Simulation summary

[HSE06] Ca3MgS4 in No. 65: theoretical direct gap E_g^dir = 3.56 eV
[r²SCAN+rVV10] AgScTe2 in P3m1: theoretical direct gap E_g^dir = 1.21 eV
[HSE06] GaAlAs2 in Pca21: theoretical direct gap E_g^dir = 2.05 eV, theoretical band gap including spin-orbit coupling = 1.92 eV
[r²SCANh] OsIrSiP7 in No. 7: theoretical direct gap E_g^dir = 1.63 eV, theoretical density = 6.67 g/cc, energy relative to the most stable decomposition products = 50 meV atom⁻¹
[HSE06] RbKHg2F6 in No. 26: theoretical direct gap E_g^dir = 2.75 eV
[HSE06] CsRbSn2P2 in No. 156: theoretical direct gap E_g^dir = 1.11 eV, theoretical band gap including spin-orbit coupling = 1.10 eV
[HSE06] AlPoI in Pnma: theoretical direct gap E_g^dir = 2.71 eV
[HSE06] Zr2N2Te in No. 139: theoretical direct gap E_g^dir = 1.85 eV, theoretical band gap including spin-orbit coupling = 0.33 eV
[HSE06] SrMgSbBr in No. 166: theoretical direct gap E_g^dir = 2.51 eV
[HSE06] BiGaTeO6 in No. 149: theoretical direct gap E_g^dir = 3.83 eV, theoretical band gap including spin-orbit coupling = 3.02 eV, theoretical density = 7.24 g/cc, energy relative to the most stable decomposition products = -34 meV atom⁻¹; vs observed: band gap 3.49 eV (298 K, UV-vis diffuse reflectance)
[HSE06] SnO2 in No. 60: theoretical direct gap E_g^dir = 3.08 eV; vs observed: SnO2 (rutile, P42/mnm): band gap 3.7 eV (0 K)
[HSE06] Li3InO3 in R-3c: theoretical direct gap E_g^dir = 3.25 eV, theoretical band gap including spin-orbit coupling = 3.25 eV